First-principles data

formula; system; functional; remark; result; experimental value
gamma titanium aluminide; at 5 GPa; DFT-r2SCAN; without LO-TO splitting; highest Γ-point phonon frequency 335 cm⁻¹; -
rock salt strontium sulphide; +0.75% biaxial strain in the (001) plane; DFT-PBEsol; -; mean atomic volume 26.9 Å³/atom; unstrained SrS (Fm-3m): volume 27.14 Å³/atom (diffraction)